Compound & Symmetry & System & measured & Functional & Average volume per atom [A^3/atom] \\
\hline
zinc-blende CdS & F-43m & - & volume 24.81 Å³/atom (diffraction) & PBE & 26 \\
zinc-blende gallium phosphide & F-43m & ε_biax = +0.8% in the (001) plane & unstrained GaP (F-43m): volume 20.24 Å³/atom (diffraction) & AM05 & 20 \\
WMo2 & P-3m1 & - & - & r²SCAN & 16 \\
trigonal GaAlN2 & P3m1 & ε_biax = +1% in the (0001) plane & - & PBEsol & 11 \\
cubic BAs & F-43m & -0.8% biaxial strain in the (111) plane & unstrained BAs (F-43m): volume 13.63 Å³/atom (diffraction) & PET-OMat-S (machine-learned potential) & 14 \\
cubic beryllium telluride (BeTe) & F-43m & at a pressure of 0.5 GPa & - & LDA & 21 \\
B2 NiGa & Pm-3m & - & volume 12.09 Å³/atom (diffraction) & PET-OMAD-S (machine-learned potential) & 12 \\
KRh2P2 & I4/mmm & - & volume 19.59 Å³/atom (diffraction) & PBEsol & 19 \\
trigonal In3P2As & P3m1 & - & - & PBE & 27 \\
NiAs-type nickel antimonide & - & - & volume 17.28 Å³/atom (diffraction) & PBE & 18 \\
Y2C & R-3m & +1.5% uniaxial strain along [0001] & unstrained Y2C (R-3m): volume 22.71 Å³/atom (diffraction) & PET-OMat-S (machine-learned potential) & 23 \\
tetragonal lanthanum nickel borocarbide (LaNi2B2C) & I4/mmm & - & - & PBEsol & 11 \\